DFT results

Ga4Ge4TeS3 [Pm] by r2SCAN+rVV10 => B0 36 GPa
AgAu [Pmma] by PET-OMAD-S (machine-learned potential) => B0 135 GPa
Rb3NaAuICl2 [Pm] by PBEsol => B0 15 GPa
zircon-type lutetium phosphate by PBEsol => B0 157 GPa; vs expt.: bulk modulus = 184 GPa (powder, high-pressure X-ray diffraction)
HfZrTiN3 [P-3m1] by PET-OMAD-S (machine-learned potential) => B0 252 GPa
WCu5 [R32] by PBEsol => B0 193 GPa
Ba3Mg3Pd3Zn2Cd [Cm] by MACE-MPA-0 (machine-learned potential) => B0 31 GPa
Sr2AgCuSe4 [C2/m] by PBEsol => B0 42 GPa